Computed values

compound & space group & system & functional & remark & result & lab value \\
\hline
Ga3AlN4 & P3m1 & (11-20) surface, 4.7 Å film & PBE0@PBE & - & calculated direct gap Eg,dir 3.428 eV & Ga3AlN4 (alloy, P63mc): band gap 3.95 eV (film, 106 nm, 300 K, spectroscopic ellipsometry) \\
GeS(11-20) slab & R3m & film thickness 3.8 Å & HSEsol & - & ionisation energy 5.4 eV & GeS (orthorhombic layered, Pnma): ionisation energy 5.74 eV (XPS) \\
TiPtSe3Te & - & sheet & r2SCAN meta-GGA & doubtful & work function Φ 4.5 eV & - \\
LiNbO3 & C2/m & - & DFT (PBE) & - & volume per atom 13 Å^3/atom & LiNbO3 (R3c): volume 10.61 Å³/atom (293 K, diffraction) \\
Cu3Ga & P63/mmc & neutral antisite copper on the gallium sublattice, 24-atom simulation cell & r2SCAN meta-GGA & doubtful & mean density of states in a window of roughly ±0.4 eV centred on EF 0.298 states/eV per atom & - \\
BaCu2As2 & - & (101) surface slab, around 8 Å in thickness, indices relative to the ordered structure's axes, outermost As exchanged for Bi & r2SCAN meta-GGA & - & work function Φ 4.6 eV & - \\
ordered Cs0.5K0.5F & P4/mmm & - & PET-MAD-S 1.6+D3(BJ) (machine-learned potential) & - & energy relative to the composition-weighted average of CsF and KF in their Fm-3m forms 69.21 meV/atom & - \\
Si5C3 & P-43m & - & non-SCC DFTB+LJ (tight binding) & - & volume per atom 16 Å^3/atom & - \\
CrF3 & R-3c & cobalt incorporated on the chromium sublattice, 1-in-8 replacement & vdW-DF-C09 & doubtful: the moment doesn't fit the electron count, so bands are partly filled on this k-mesh & calculated largest energy gap near the Fermi level 0.985 eV; calculated highest occupied to lowest unoccupied eigenvalue gap 0.000 eV & - \\
CdCl2(001) slab & Pnnm & film thickness 7.8 Å & r2SCAN meta-GGA & - & ionisation energy 8.1 eV & - \\
vacancy-ordered double perovskite Cs2PtI6 & - & iron incorporated on the platinum sublattice, 1-in-4 replacement & DFT (PBEsol) & - & substitution energy E_sub 0.9 eV & - \\
β-Ge3N4 & P63/m & neutral antisite germanium on the nitrogen sublattice (site 2 of 2), 28-atom simulation cell & DFT-LDA & doubtful & total magnetic moment per cell 0.500 μB; highest spin moment of any atom 0.376 μB & - \\
NbWSe4 & Cm & - & PBE+D3(BJ) & - & mean density of states in a window of roughly ±0.2 eV centred on EF 0.494 states/eV per atom & - \\
LiAlO2(001) slab & P41212 & film thickness 4.7 Å & RPBE & doubtful: it includes the strain energy of another functional's geometry & surface energy γ 1.6 J m⁻² & - \\
VWSi4 & C2/m & - & MACE-MPA-0 (machine-learned potential) & - & volume per atom 13 Å^3/atom & - \\
In2AlAs2Sb(11-20) slab & P3m1 & film thickness 6.5 Å & DFT (PBEsol) & - & average distance from each atom to its closest neighbor 2.577 Å; geometric slab thickness excluding atomic radii 5.263 Å; shortest interatomic contact 2.429 Å & - \\
KYS2 & R-3m & - & DFT (PBE) & - & calculated band gap 2.4 eV & KYS2 (R-3m): optical gap 4.01 eV (at room temperature, from photoluminescence excitation spectra, on an Eu-doped single crystal) \\
ZrZn & Pmma & - & MACE-MPA-0 (machine-learned potential) & doubtful: the cell and its end members may not have kept one structure & alloy formation energy referenced to the P63/mmc phases of zirconium and zinc -282.1 meV/atom & - \\
GeHf2O6 & C222 & - & MACE-MPA-0 (machine-learned potential) & - & volume per atom 22 Å^3/atom & - \\
Al4P2AsSb & R3m & (11-20) surface, 4.0 Å film & PBE+D3(BJ) & - & electron affinity χ 3.8 eV & - \\
Zr2CN & P4/mmm & (110) surface, 6.9 Å film & r²SCAN+SOC & doubtful: it includes the strain energy of another functional's geometry & surface energy γ 1.6 J m⁻² & - \\
Cd4Zn2SSe5 & P1 & - & r2SCAN meta-GGA & - & unit cell dimension a 4.180 Å; b-axis length 8.064 Å; unit-cell edge length c 10.01 Å; ρ_calc 5.330 g/cc; average distance from each atom to its closest neighbor 2.502 Å; mean interatomic distance between zinc and its 4 nearest neighbouring atoms 2.485 Å & - \\
RbBr & P4/mmm & under +1% of biaxial strain in the (001) plane & HSE06@PBE & - & calculated largest energy gap near the Fermi level 5.529 eV; calculated highest occupied to lowest unoccupied eigenvalue gap 5.529 eV & unstrained RbBr (Fm-3m): band gap 7.7 eV (single crystal) \\
HfTaN2(11-20) slab & P-6m2 & film thickness 4.5 Å & DFT (PBE) & - & work function Φ 3.9 eV & - \\